DFT results

Crystal; Space group; Case; experiment; Functional; Remark; Result
pyrite-type PtSb2; Pa-3; -; Debye temperature 330 K (pyrite, single crystal, 0 K, calorimetric, approximate); AM05; -; "sound velocity, longitudinal 4.34 km/s; transverse sound velocity vt 2.41 km/s; Debye temp. 281 K"
rock-salt TmTe; Fm-3m; 4f electrons in the valence; zone-centre LO phonon 146 cm⁻¹ (IR reflectivity); r2SCAN+rVV10; the same as without the splitting, since it is a metal in r²SCAN+rVV10; ω_max(Γ) with LO-TO splitting 134 cm^-1
PrAlO3; R-3c; -; -; r2SCAN+D4; 4f levels left out; computed min. direct gap 4.53 eV
B1 KH; -; -; a = 5.708 Å (fcc); RPBE; -; a-axis lattice constant 5.849 angstrom
zircon (ZrSiO4); -; -; -; r2SCAN; -; computed min. direct gap 5.46 eV
CdIn2S4; Fd-3m; -; static permittivity 17; LDA; -; static relative permittivity 13.2
Ni2NbAl; Fm-3m; -; -; MS2; -; net magnetization 0.00 Bohr magnetons per atom
olivine-type Cd2GeO4; -; -; volume 13.54 Å³/atom (diffraction); PBE+D3; -; mean atomic volume 14.0 Å3/atom
orthorhombic CaZrO3; -; -; volume 12.87 Å³/atom (diffraction); MS2; -; mean atomic volume 12.9 Å3/atom
calcite-type CdCO3; -; -; -; r2SCAN+rVV10; -; E_coh 5.06 eV per atom
AgAlTe2; I-42d; -; volume 29.31 Å³/atom (diffraction); PBE; -; mean atomic volume 31.4 Å3/atom
zinc-blende BP; F-43m; -; formation enthalpy -115.5 kJ/mol (298 K, fluorine combustion calorimetry); r2SCAN; -; formation enthalpy -0.48 eV per atom
orthorhombic SiSe2; -; on the r2SCAN+rVV10 structure; -; r2SCANh; -; computed min. direct gap 2.86 eV
galena (PbS); Fm-3m; -; zone-centre TO phonon 8.2 meV, or 66.1 cm⁻¹ (far-infrared reflection); rVV10; -; transverse optical phonon frequency at the Γ point 61.8 cm^-1
Ni2SiO4; Fd-3m; -; formation enthalpy -1390 kJ/mol (powder, 298.15 K); revPBE; -; formation enthalpy -1.36 eV per atom
MnPSe3; R-3; -; -; PBE+D3; "D3 may have made this false; in its own antiferromagnetic order"; net magnetization 0.00 Bohr magnetons per atom
sillenite-type Bi12TiO20; -; -; -; vdW-DF2; -; compression modulus 48 GPa
Ba4Ag3Ge20; Pm-3n; -; a = 10.847 Å (clathrate type I, 298 K); r2SCAN; -; a-axis lattice constant 10.876 angstrom
fluorite-type AuGa2; -; -; -; SCAN; -; formation enthalpy -0.36 eV per atom
NaVSi2O6 pyroxene; -; -; -; BLYP; -; m_spin(V) 1.48 μB
C15 NbCo2; Fd-3m; -; -; rev-vdW-DF2; -; "m_spin(Nb) 0.00 μB; m_spin(Co) 0.00 μB"
filled skutterudite CeFe4P12; Im-3; -; bulk modulus 162 GPa (filled skutterudite, high-pressure X-ray diffraction); revPBE; -; compression modulus 154 GPa
Tb3Fe5O12; Ia-3d; -; -; optB88-vdW; 4f moments left out; m_spin(Fe) 3.51 μB
rock-salt SrS; Fm-3m; -; volume 27.27 Å³/atom (diffraction); LDA; -; mean atomic volume 25.7 Å3/atom
Th3P4-type Nd3Te4; -; -; volume 29.95 Å³/atom (diffraction); r2SCAN; -; mean atomic volume 31.2 Å3/atom
L21 Pd2TiIn; -; -; -; HSE06+D3; -; mean atomic volume 15.6 Å3/atom
LiInS2; Pna21; on the r2SCAN structure; band gap 3.56 eV (295 K, optical transmittance); HSE06 with spin-orbit coupling; -; computed bandgap 3.29 eV
orthorhombic ZnSb; Pbca; on the r2SCAN structure; -; G0W0@r2SCAN; -; computed min. direct gap 0.88 eV
jeppeite (K2Ti6O13); C2/m; -; band gap 3.5 eV (powder); PBE+D3; -; computed bandgap 2.90 eV
α-TeO2; P41212; -; a = 4.81, c = 7.613 Å (paratellurite, tetragonal); r2SCAN; -; "a-axis lattice constant 4.845 angstrom; unit-cell parameter c 7.700 angstrom"
Ba2B6O9(OH)4; P21; -; volume 9.86 Å³/atom (296 K, diffraction); RPBE; -; mean atomic volume 10.9 Å3/atom
CsCdAuS2; Cmme; -; a = 6.583, b = 14.055, c = 6.037 Å (diffraction, on the paper's own axes); rVV10; -; "a-axis lattice constant 6.657 angstrom; cell parameter along the b axis 13.885 angstrom; unit-cell parameter c 6.213 angstrom"